Simulation summary

HSE06 gives the (001) facet of SrIrSi in P2$_1$3, cubic (film 9.7 angstroms in thickness) a N(E) within ~0.2 eV of E$_F$ of 0.327 states/eV per atom.
PBEsol predicts that the (11$\bar{2}$0) facet of Ba$_2$Zn$_2$O$_2$SeTe in P3m1, trigonal (film 4.2 angstroms in thickness) has a theoretical energy band gap of 2.57 eV.
Experimentally, MnCo2Ge (Fm-3m) has an ordered moment of 3.25 μB (for Mn, XMCD). r²SCAN+rVV10 gives full-Heusler MnCo$_2$Ge a N(E) within ~0.4 eV of E$_F$ of 0.362 states/eV per atom, a spin polarization around the Fermi energy of 62.64 % and a maximum site-projected spin moment of 3.223 μ_B.
GAM gives YRh$_2$PtB in P2/m, monoclinic a N(E) within ~0.4 eV of E$_F$ of 0.124 states/eV per atom.
HSE06 predicts that NaScIn2Cl6 in R3 has a theoretical max. energy gap near E$_F$ of 4.179 eV and a theoretical occupied-unoccupied gap of 4.179 eV.
r²SCAN+SOC gives the (100) facet of LuZnSn$_2$ in P4/nmm, tetragonal (film 8.5 angstroms in thickness) a WF of 4.02 eV.
PBEsol predicts that NaLiMnBr$_4$ in I$\bar{4}$, tetragonal has a net magnetization of 0.71 μB/atom.
r2SCAN gives the (110) facet of In$_8$Sn in I4/mmm, tetragonal (film 20.4 angstroms in thickness) a γ$_{surf}$ of 0.40 J m-2.
LDA gives a neutral In-on-Ti antisite (11-fold site) in Ti5InGa2 in I4/mcm (32-atom cell, from the pure elements) (remark: doubtful: it includes the strain energy of another functional's geometry) a defect formation energy of 0.25 eV.
PET-OMAD-S (machine-learned potential) gives MgZrPd$_2$ in P4/mmm, tetragonal (remark: without LO-TO splitting) a highest-frequency Γ mode without LO–TO splitting of 267 1/cm.
PBEsol gives Br substituting for Cl in KO2Cl in Cmcm (1 in 8) a substitutional energy of 0.15 eV.
HSE06 predicts that a neutral sulfur vacancy (V$_\text{S}$) (next to 1 Hf and 2 Zr) in a sheet of HfZrS$_4$ (pure-element reservoirs, 24-atom supercell) (remark: doubtful: it includes the strain energy of another functional's geometry) has a defect formation energy of 3.71 eV.